Calculated properties

Crystal, Space group, Case, Theory, Volume [Å3/atom], measured
LaFClI, R3m, -0.75% biaxial strain in the (0001) plane, r2SCAN+D3(BJ), 27.5, -
CaIn₂S₃O, "Cm, monoclinic", -, LDA, 20.1, -
Cu2SiS3, Cmc21, -, vdW-DF, 19.3, -
RbPtO₆I, "P312, trigonal", "biaxial ε∥ = +0.8%, (112̄0) plane", r²SCAN, 16.8, -
SiC, "Imm2, orthorhombic", "biaxial ε∥ = +0.75%, (010) plane", GGA-PBEsol, 10.9, unstrained SiC (R3m): volume 10.36 Å³/atom (diffraction)
Mg₆CdZnTe₈, "P4/mmm, tetragonal", -, r²SCAN, 26.3, -
greenockite (CdS), -, "biaxial ε∥ = +3%, (0001) plane", PET-MAD-S 1.6+D3(BJ) (machine-learned potential), 25.6, unstrained CdS (P63mc): volume 25.12 Å³/atom (diffraction)
CdO, R3m, -, PET-OMAD-S (machine-learned potential), 16.2, CdO (Fm-3m): volume 12.94 Å³/atom (diffraction)